DFT results

Task: estimate the PET-OMat-S (machine-learned potential) result for ordered PtAl0.25Ga0.75 (space group Im-3m).
Answer: V/N 15.2 Å3/atom

Q: What does GGA-PBEsol give for GeSi5 (space group I-4m2)?
A: The V/N is 20.4 Å3/atom.

Task: estimate the r²SCAN result for thallium(I) nitrate (space group R3m) (remark: doubtful: it relaxed to a cell whose proportions differ from the given one's by over 8%).
Answer: V/N 16.3 Å3/atom
When TlNO3 (Pnma) is measured, the volume is 15.61 Å³/atom (300 K, diffraction).

Task: estimate the PET-OMAD-S (machine-learned potential) result for Al7PSb6 (space group I-4m2).
Answer: V/N 27.7 Å3/atom

Task: estimate the GGA-PBEsol result for BC8 silicon ((001)-plane biaxial strain: -1.6%).
Answer: V/N 17.6 Å3/atom
In the lab, unstrained Si (Ia-3) shows a volume of 18.26 Å³/atom (diffraction).

Q: What does AM05 give for Cd2STe3Zn2 (space group C2)?
A: The V/N is 28.7 Å3/atom.

Q: What does GGA-PBEsol give for the In-Sn compound InSn (space group P2_1/m)?
A: The V/N is 26.1 Å3/atom.

Task: estimate the GGA-PBEsol result for Y3ZrCo6Al2 (space group R3m).
Answer: V/N 15.0 Å3/atom

Task: estimate the SevenNet-0+D3(BJ) (machine-learned potential) result for LaSnN2I (space group P21/m) (at 2 GPa) (remark: doubtful: it relaxed to a cell whose proportions differ from the given one's by over 8%).
Answer: V/N 22.3 Å3/atom

Q: What does HSE give for HfTi2N2 (hafnium titanium nitride) (space group Immm)?
A: The V/N is 12.2 Å3/atom.

Q: What does r²SCAN give for Ba6S2Se6Zr (space group I4/mmm)?
A: The V/N is 36.1 Å3/atom.

Q: What does GGA-PBEsol give for SrBaCu2As2 (strontium barium copper arsenide) (space group P-3m1)?
A: The V/N is 22.9 Å3/atom.

Task: estimate the HSE result for Pd4Al3Ga (space group Im-3m).
Answer: V/N 14.3 Å3/atom

Task: estimate the r²SCAN result for Ge5SSe2Te2 (space group R3m) ((0001)-plane biaxial strain: +1%).
Answer: V/N 25.0 Å3/atom

Task: estimate the GGA-PBEsol result for LiPbP (lithium lead phosphide) (space group P4/nmm).
Answer: V/N 19.9 Å3/atom

Task: estimate the vdW-DF3-opt1 result for strontium aluminate (space group Pnma) (pressurized to 2.5 GPa).
Answer: V/N 10.1 Å3/atom
Experimentally, SrAl2O4 (P21) at ambient pressure has a volume of 13.71 Å³/atom (diffraction).

Q: What does SOGGA give for AlGeHf2Si (space group Cm)?
A: The V/N is 16.8 Å3/atom.

Task: estimate the r2SCAN+SOC result for HfC2 (space group P6/mmm).
Answer: V/N 9.7 Å3/atom

Q: What does PET-OMat-S (machine-learned potential) give for BaCaN12 (space group Pm)?
A: The V/N is 15.3 Å3/atom.

Task: estimate the r²SCAN result for chalcopyrite silver indium selenide ((110)-plane biaxial strain: +1%).
Answer: V/N 28.3 Å3/atom
In experiments on unstrained AgInSe2 (I-42d), the volume is 27.00 Å³/atom (diffraction).

Q: What does LAK give for the Rh-Ir-Al compound RhIr4Al5 (space group P4/mmm)?
A: The V/N is 13.5 Å3/atom.

Task: estimate the r²SCAN result for Li3Zr3Pd2PtGa3 (space group Imm2).
Answer: V/N 15.7 Å3/atom

Q: What does GGA-PBEsol give for HRbSbSc (space group P3m1)?
A: The V/N is 30.2 Å3/atom.

Q: What does GGA-PBEsol give for Al2In3P4Sb (space group Imm2) ([100] axis strained uniaxially by +1.6%)?
A: The V/N is 25.0 Å3/atom.